Simulation summary

rhombohedral Mn3WO6 [R-3] by r²SCAN+U → V/N 11.9 Å³ per atom; vs measured: volume = 11.96 Å³/atom (diffraction)
hexagonal FeOs [P-6m2] by r²SCAN → net magnetic moment μ 0.00 μB per atom